crystal & symmetry & case & observed & method & remark & result \\
\hline
monoclinic Ag$_{2}$CdSnTe$_{3}$S & Cm & - & - & HSE & - & complexity factor of the holes in HSE06 1.1; hole mass in HSE06, in the lightest direction 0.17 mₑ; hole mass in HSE06, in the heaviest direction 2.07 mₑ; least vertical distance from the holes' band to the next, near its edge, in HSE06 0.11 eV; assured complexity factor of the holes in HSE06 1.1; assured density-of-states mass of the holes in HSE06 0.41 mₑ \\
orthorhombic rubidium triborate & P2$_{1}$2$_{1}$2$_{1}$ & (011) slab & - & r²SCAN & perhaps lowered by a distortion & surface energy 0.6 J/m² \\
olivine-type LiScSiO$_{4}$ & - & (010) slab & - & r2SCAN+rVV10 & about 0.7 eV less on a face of like energy & semilocal electron affinity 1.92 eV; semilocal ionisation energy 7.22 eV \\
tetragonal Cu$_{2}$BeGeSe$_{4}$ & I-42m & - & - & r2SCAN+rVV10 & - & volume 20 Å³ per atom \\
rhombohedral HfZrN$_{2}$ & R-3m & - & - & GGA-PBEsol & - & shear modulus 164 GPa; Young's modulus 411 GPa \\
cubic Lu$_{2}$IrAg & Fm-3m & - & - & r2SCAN+rVV10 & - & formation energy -0.7 eV per atom \\
Fe5Ni6Ga & Immm & - & - & r²SCAN & - & density 8.56 g/cm³; energy above competing phases 16 meV/atom; cohesive energy 4.65 eV/atom; states at Fermi level 0.56 per eV per atom \\
orthorhombic KCuHfS$_{3}$ & Cmcm & - & - & r²SCAN & - & density 4.90 g/cm³; energy above competing phases -74 meV/atom; cohesive energy 4.81 eV/atom \\
orthorhombic Sc$_{5}$Rh$_{2}$Al$_{4}$ & Pbam & (230) slab & - & r²SCAN & - & surface energy 1.7 J/m² \\
Ge3N4 & P31c & (10-10) surface & - & r2SCAN+rVV10 & - & surface energy 2.5 J/m² \\
Cr2B & Fddd & no spin & Cr2B (I4/mcm): volume = 9.67 Å³/atom (diffraction) & r²SCAN & - & volume 9 Å³ per atom \\
triclinic CrTe$_{8}$Se$_{7}$O$_{32}$ & P1 & - & - & r²SCAN & - & volume 16 Å³ per atom \\